luzonite-type InGa3N4
functional: r2SCANh
calculated band gap: 2.07 eV
experiment: InGa3N4 (alloy, P63mc): band gap = 2.55 eV (film, 105 nm, 295 K, optical transmission)

RbNbOI4 (C2)
functional: HSE06
calculated band gap: 1.71 eV

LiWSbO6 (Pna21)
functional: HSE06
calculated band gap: 4.16 eV

stannite-type silver zinc tin sulfide
functional: HSE06
calculated band gap: 1.40 eV

monoclinic lithium carbonate
functional: HSE06
calculated band gap: 7.20 eV
experiment: optical gap = 7.5 eV (roughly, between 7.1 and 7.6 eV by the onset's assumed shape, at 295 K, by reflection electron energy loss spectroscopy)

GeSi2O6 (C2)
functional: DD-RSH-CAM with spin-orbit coupling
calculated band gap: 9.74 eV

BiAl2Se4 (P4/nnc)
functional: r2SCAN
calculated band gap: 2.63 eV

ScMoN2 (Pnma)
functional: r2SCAN
calculated band gap: 0.00 eV

2H-CuAlO2 (P63/mmc)
functional: HSE06
calculated band gap: 3.53 eV

Li4C3 (C2/m)
functional: an optimally tuned hybrid
calculated band gap: 2.09 eV

SrY2O4 (Pnma)
functional: r2SCAN
calculated band gap: 4.30 eV
experiment: band gap = 6.1 eV (vacuum-ultraviolet reflectance)

Sr2Sc2O5 (C2/m)
functional: HSE06
calculated band gap: 5.16 eV

Ac2O3 (actinium(III) oxide) (Ia-3)
functional: r2SCAN
calculated band gap: 3.03 eV

double perovskite barium indium niobate
functional: DD-RSH-CAM with spin-orbit coupling
calculated band gap: 6.27 eV

SnS2 (Fd-3m)
functional: HSE06
calculated band gap: 2.01 eV
experiment: SnS2 (CdI2 type, P-3m1): band gap = 2.21 eV (indirect, optical absorption)

Ag2HgGeTe3S (Cm)
functional: HSE06+D3
calculated band gap: 0.79 eV